Computed values

monoclinic HfSnS4 (C2/m), 2D sheet, 1L; PBE+D3(BJ); ionization potential 6.55 eV
TiTa3O8 (P2/m); PET-OMat-S (machine-learned potential); shear modulus (VRH average) 102.3 GPa; E_VRH 265.8 GPa; frequency of the highest optical mode at Γ in the computed cell 685.3 cm⁻¹; Poisson's ratio (Voigt–Reuss–Hill average) 0.299; polycrystalline longitudinal sound velocity 6.487 km s⁻¹; transverse wave speed cT in a polycrystalline solid 3.473 km s⁻¹
monoclinic Pb3Se2Te (C2/m), point defect Bi_Se, 1-in-10 replacement; r²SCAN; calculated maximum gap around the Fermi energy 0.530 eV; calculated energy separation between the highest filled and lowest empty states 0.000 eV
La2C2IBr, neutral Br-on-I antisite in a sheet, 24-atom cell, from the pure elements; LDA (remark: doubtful: it includes the strain energy of another functional's geometry); defect formation energy -0.52 eV
orthorhombic Fe3Co (Cmmm); EAM (force field); average volume per atom 11.5 A^3/atom
InSbTe3, neutral Sb vacancy in a sheet, 20-atom cell; r²SCAN (remark: doubtful); E_vac − EF 5.13 eV
PdNiGeSi (Pmn21), (100) surface, 3.4 Å film; GGA-PBEsol; E_vac − EF 4.72 eV
Li2TaNbO6 (R3), Zr substituting for Nb, 1 in 4; GGA-PBEsol; length of lattice vector a 5.229 Å; c-axis lattice parameter 14.18 Å; average nearest-neighbor distance at the 6-coordinate dopant site 2.095 Å; ΔV_atom/V_atom 1.029 %
trigonal titanium disulfide (P-3m1), 2D sheet, 3-layer slab; LDA; E_vac − EF 6.09 eV
Li9Al4 (P-1), (100) surface, 8.7 Å film; GGA-PBE; average nearest-neighbor distance ⟨dNN⟩ 2.687 Å; vertical distance between the film's topmost and bottommost nuclei 8.502 Å; shortest interatomic contact 2.611 Å
δ-hafnium nitride, (001)-oriented surface, film thickness 18.0 Å; LDA; calculated bandgap 0.00 eV [observed: bulk HfN (Fm-3m): band gap 0 eV (a metal, no gap)]
Zr2N (P42/mnm), (001) surface, 6.5 Å film; GGA-PBEsol; surface energy 2.44 J/m^2
Ta2MoReS8 (Cm), sheet, 1 layer; vdW-DF; DOS near EF (about ±0.2 eV) 0.342 states/eV per atom
CsRb3H4 (Pm-3m); optB88-vdW; average volume per atom 28.1 A^3/atom
wurtzite gallium antimonide, (10-10)-oriented surface, film thickness 7.6 Å; r²SCAN; ionization potential 4.75 eV [observed: GaSb (F-43m): ionisation energy 4.8 eV (photoemission threshold)]
famatinite Cu3SbS4 (I-42m), Zn substituting for Cu (site 2 of 2), 16.7% Zn; vdW-DF-cx; DOS near EF (about ±0.4 eV) 0.343 states/eV per atom
cadmium bromide, neutral point defect V_Cd in a sheet, simulation box of 36 atoms; GGA-PBEsol; ionization potential 7.34 eV
monoclinic ordered Sn0.25Ge0.75 (C2/m), (001)-oriented surface, H-passivated thin film, t = 21.5 Å; GGA-PBE (remark: doubtful); DOS near EF (about ±0.2 eV) 0.039 states/eV per atom
B1 rubidium fluoride, (001)-oriented surface, film thickness 17.2 Å; PBE+D3; electron affinity (EA) 0.81 eV
monoclinic ordered Ga0.5Al0.5 (Pm); GGA-PBEsol (remark: doubtful); DOS near EF (about ±0.4 eV) 0.331 states/eV per atom
orthorhombic ordered Ga0.4Al0.6P0.6As0.4 (Imm2), (100)-oriented surface, film thickness 7.9 Å; PW91 (remark: doubtful: it includes the strain energy of another functional's geometry); surface energy 0.76 J/m^2
rock-salt AgCl (Fm-3m), (110) surface, 15.4 Å film; r²SCAN; surface energy 0.40 J/m^2
orthorhombic In3PAsSb (Imm2), (100)-oriented surface, film thickness 8.7 Å; GGA-PBEsol; calculated smallest direct gap 0.622 eV
trigonal ordered Si0.75Ge0.25O2 (P3m1); SCAN (remark: doubtful: it includes the strain energy of another functional's geometry); mixing enthalpy with respect to P63/mmc SiO2 and P63/mmc GeO2 15.23 meV/atom
rhombohedral ordered Mg0.8Zn0.2O (R-3m), point defect F_O (site 3 of 3), 1-in-20 replacement; LDA (remark: doubtful: it includes the strain energy of another functional's geometry); ΔE_sub 1.38 eV
B1 yttrium nitride, neutral point defect V_Y, simulation box of 32 atoms; LDA; max. atomic spin moment ms 0.086 μB
SrCuO2 (Cmcm), (001) surface, 4.0 Å film; optB86b-vdW (remark: doubtful: it includes the strain energy of another functional's geometry); surface energy 1.02 J/m^2
tetragonal ordered NaBr0.5Cl0.5 (P4/mmm); GGA-PBEsol; average volume per atom 24.0 A^3/atom
iron monosilicide, thin film exposing the (001) face, thickness ~9 Å, Ni replacing the outermost Fe atoms; GGA-PBEsol; DOS near EF (about ±0.2 eV) 0.552 states/eV per atom
trigonal Ti3CN2 (P-3m1), point defect Hf_Ti (next to 6 N), 1-in-12 replacement; r²SCAN; DOS near EF (about ±0.4 eV) 0.356 states/eV per atom
tetragonal ordered In0.5Ga0.5Bi (P4_2/nmc), (001)-oriented surface, film thickness 19.7 Å; rSCAN (remark: doubtful: it includes the strain energy of another functional's geometry); surface energy 0.10 J/m^2
trigonal Mo3CrS4Se4 (P3m1), point defect Sb_Mo (next to 6 S), 1-in-9 replacement; rVV10; length of lattice vector a 3.319 Å; c-axis lattice parameter 25.16 Å; average nearest-neighbor distance at the 6-coordinate dopant site 2.653 Å; ΔV_atom/V_atom 2.761 %